HSE06 run on PbCdSSe (R3m, No. 160) finished: calculated band gap = 1.15 eV
optB88-vdW run on c-hafnium oxide finished: calculated band gap = 4.03 eV; vs experiment: HfO2 (phase not stated): band gap 5.8 eV
HSEsol run on PbGeO2 (Cm, No. 8) finished: calculated band gap = 2.21 eV
PBEsol run on HfNbVIrO8 (Pmmm, No. 47) finished: calculated band gap = 0.00 eV
HSE06 run on cadmium orthosilicate (Pbam, No. 55) finished: calculated band gap = 2.48 eV
PBEsol0 run on alpha-germanium telluride, under 6 GPa (remark: doubtful: the k-points may have missed a band edge, or a crossing of bands) finished: calculated band gap = 0.98 eV; vs experiment: GeTe (R3m) at ambient pressure: optical gap 0.5 eV
HSE06@PBE run on Mg4H2O5 (P-3m1, No. 164) finished: calculated band gap = 6.16 eV
rev-vdW-DF2 run on WNb3S7Se (P3m1) finished: calculated band gap = 0.00 eV
PBE run on PbGe2Si5 (R3m, No. 160) finished: calculated band gap = 0.00 eV
PBEsol run on TiTaNbN3 (Imm2, No. 44), +3.6% (010) biaxial strain, out-of-plane dimension fixed finished: calculated band gap = 0.00 eV
r2SCANh run on α-sodium metavanadate (C2/c, No. 15), +2% (001) biaxial strain, out-of-plane dimension fixed finished: calculated band gap = 4.36 eV; vs experiment: unstrained NaVO3 (C2/c): band gap 3.1 eV (powder, 295 K, diffuse reflectance)
PBE0 run on WSTe (P-6m2, No. 187), under 6 GPa finished: calculated band gap = 1.11 eV